According to r²SCAN, of the electrons alone, at long wavelengths, orthorhombic Al5 Na1 O12 Ti2 (#55) has an optical refractive index of 1.899 and a birefringence magnitude of 0.190.
At the DFT-r2SCAN level, cubic Ba1 F1 H1 (#216) shows a mean atomic volume of 20 Å³/atom.
According to r²SCAN+rVV10, rhombohedral K4 N3 P1 (#146) has a magnetic moment of 0.0 μB per atom.
According to r²SCAN, of the electrons alone, monoclinic Na1 Nb1 O6 Rh2 (#12) has an optical refractive index of 2.332 and a birefringence magnitude of 1.059.
At the DFT-r2SCAN level, CuSe (F-43m) shows a volumetric mass density of 5.88 g cm⁻³, a cohesive energy per atom of 3.40 eV atom⁻¹ and a total DOS at the Fermi energy of 0.81 per eV per atom. In experiments on CuSe (P63/mmc), the density is 5.99 g/cm³ (298 K) and the cohesive energy is 603 kJ/mol (heats of formation).
According to DFT-r2SCAN, tetragonal Ir1 Sn2 (#140) has a volumetric mass density of 11.98 g cm⁻³, a decomposition energy (negative if stable) of 115 meV atom⁻¹, a cohesive energy per atom of 4.73 eV atom⁻¹ and a total DOS at the Fermi energy of 0.31 per eV per atom.
According to DFT-r2SCAN, tetragonal Rh1 Ti2 (#139) has a volumetric mass density of 7.23 g cm⁻³, a decomposition energy (negative if stable) of -47 meV atom⁻¹, a cohesive energy per atom of 5.60 eV atom⁻¹ and a total DOS at the Fermi energy of 0.40 per eV per atom. When Rh1 Ti2 (phase not stated) is measured, the density is 6.76 g/cm³.
At the r²SCAN+rVV10 level, orthorhombic As1 Au1 Ba1 (#63) shows a magnetic moment of 0.0 μB per atom.
At the DFT-r2SCAN level, monoclinic Re3 Sc2 Si4 (#14) shows a mean atomic volume of 15 Å³/atom. Measurements on Re3 Sc2 Si4 (P41212) find a volume of 15.04 Å³/atom (diffraction).
At the r²SCAN, of the electrons alone, at long wavelengths level, CaZn(SCN)4 (P-1) shows an optical refractive index of 1.783 and a birefringence magnitude of 0.464.
At the the Bethe-Salpeter equation (on r²SCAN's bands) level, rhombohedral Cl3 Na1 Pb1 (#148) shows a total oscillator strength of the first bright excitonic transition of 0.46 per nm³, a ΔE_ST of 283.3 meV, a BSE binding energy of the lowest singlet exciton of 0.992 eV and an energy of the first bright exciton relative to the lowest singlet exciton of 320 meV.
At the DFT-r2SCAN level, triclinic Fe1 Li3 Mo1 O5 (#1) (remark: the magnetic order is undecided) shows a magnetic moment of 0.2 μB per atom.
At the DFT-r2SCAN level, tetragonal Cs1 H1 Nb2 O5 (#92) (without spin polarization) shows a volumetric mass density of 4.66 g cm⁻³ and a cohesive energy per atom of 5.78 eV atom⁻¹.
According to r²SCAN+rVV10, trigonal Br2 Lu2 P1 (#164) has a volumetric mass density of 7.14 g cm⁻³, a decomposition energy (negative if stable) of -94 meV atom⁻¹, a cohesive energy per atom of 5.06 eV atom⁻¹ and a total DOS at the Fermi energy of 0.22 per eV per atom.
According to DFT-r2SCAN, monoclinic Ge2 Mg2 O7 Sr1 (#15) (without spin polarization) has a volumetric mass density of 4.06 g cm⁻³ and a cohesive energy per atom of 5.24 eV atom⁻¹.
At the DFT-PBE level, tetragonal Mo3 Ti4 Zn1 (#99) shows a mean atomic volume of 16 Å³/atom.
According to G0W0 from r²SCAN (with r²SCAN's spin-orbit coupling added), NbSbO4 (Pna21) has a theoretical G0W0+SOC direct band gap of 4.29 eV and a theoretical difference between the direct and fundamental band gaps (G0W0+SOC) of 0.18 eV.
According to DFT-r2SCAN, tetragonal H2 Li1 Pd2 (#139) (without spin polarization) has a ΔH_f of -0.2 eV atom⁻¹.
At the PBEsol, Reuss's bound at 300 K level, tetragonal Au4 Cd2 Sr1 (#139) shows a Reuss lower bound on the bulk modulus at T = 300 K from GGA-PBEsol of 86.5 GPa.
At the G0W0 with the Wannier-Mott model (from r²SCAN) level, triclinic As1 H7 Si7 (#1) (remark: with the binding by the Wannier-Mott model) shows a theoretical optical energy gap from BSE on top of G0W0 of 3.13 eV.
At the r²SCAN+rVV10 level, RaCdBiP (P4/nmm) shows a ΔH_f of -0.7 eV atom⁻¹.
According to DFT-r2SCAN, tetragonal Na1 Pb2 Tl4 Tm1 (#139) (remark: 4f levels left out) has a theoretical VBM–CBM gap of 0.0 eV.
At the DFT-r2SCAN level, rhombohedral B3 Re2 (#166) shows a magnetic moment of 0.0 μB per atom.
At the rev-vdW-DF2 level, monoclinic H4 K4 O1 (#8) shows a magnetic moment of 0.0 μB per atom.
At the r²SCAN+rVV10 level, CsRbBr4Cl2 (Pmn21) shows a mean atomic volume of 34 Å³/atom.
At the DFT-r2SCAN level, cubic Sb3 Tb4 (#220) shows a ΔH_f of -1.2 eV atom⁻¹.
At the DFT-r2SCAN level, Hf2Se (P63/mmc) shows a magnetic moment of 0.0 μB per atom.
According to DFT-r2SCAN, hexagonal P2 Si1 W3 (#189) has a magnetic moment of 0.0 μB per atom.
According to r²SCAN, averaged at 300 K, Sr6Si2NH (I4/m) has a mean hole effective mass m_h* of 0.34 mₑ.
At the r²SCAN+rVV10 level, Cr2SeS2 (Immm) shows a magnetic moment of 0.0 μB per atom.
According to optB86b-vdW, orthorhombic InS has a ΔH_f of -0.6 eV atom⁻¹. Experiment gives it a formation enthalpy of -138.1 kJ/mol (298.15 K).
At the DFT-r2SCAN level, hexagonal Be2 Pd3 Y1 (#191) shows a volumetric mass density of 7.90 g cm⁻³, a decomposition energy (negative if stable) of 9 meV atom⁻¹ and a total DOS at the Fermi energy of 0.39 per eV per atom.